Simulation summary

At the DFT-PBEsol level, L12-ordered Pt3Cr (biaxial ε_∥ = -0.75%, (001) plane) (remark: without LO-TO splitting) shows an ω_max(Γ) of 212 1/cm. At the DFT-PBEsol level, Ru2Ti2CN [Pm] (remark: doubtful: it relaxed to a cell whose proportions differ from the given one's by over 8%; without LO-TO splitting) shows an ω_max(Γ) of 695 1/cm. According to DFT-HSE06, CaNiC2 [Amm2] (remark: without LO-TO splitting) has an ω_max(Γ) of 1588 1/cm. At the DFT-PBEsol level, Sr2SeH2 [I4/mmm] (remark: without LO-TO splitting) shows an ω_max(Γ) of 929 1/cm. According to DFT-PBEsol, Ruddlesden–Popper Cd2Cs3Cl7 (remark: without LO-TO splitting) has an ω_max(Γ) of 230 1/cm. At the MACE-MPA-0 (machine-learned potential) level, AuB4 [R-3m] (remark: without LO-TO splitting) shows an ω_max(Γ) of 677 1/cm. Experiment gives CuGaSe2 (I-42d) a highest zone-centre phonon of 257 cm⁻¹ (polarised infrared reflectivity). According to DFT-r2SCAN, CuAu-type copper gallium selenide (remark: without LO-TO splitting) has an ω_max(Γ) of 261 1/cm. At the DFT (LDA) level, InSc2YN [P4/mmm] ([110] axis strained uniaxially by -0.75%) (remark: without LO-TO splitting) shows an ω_max(Γ) of 498 1/cm. At the DFT-PBEsol level, ZnFeMn2 [F-43m] (remark: doubtful; without LO-TO splitting) shows an ω_max(Γ) of 268 1/cm. According to DFT-HSE06, PdAg3 [Pm-3m] (cell parameters taken from Ag3Cu) (remark: without LO-TO splitting) has an ω_max(Γ) of 187 1/cm. At the MACE-MPA-0 (machine-learned potential) level, Ni3Nb2 [Immm] (remark: without LO-TO splitting) shows an ω_max(Γ) of 201 1/cm. According to MACE-MPA-0 (machine-learned potential), TaSi2C3 [P3m1] (+1% uniaxial strain along [0001]) (remark: without LO-TO splitting) has an ω_max(Γ) of 715 1/cm.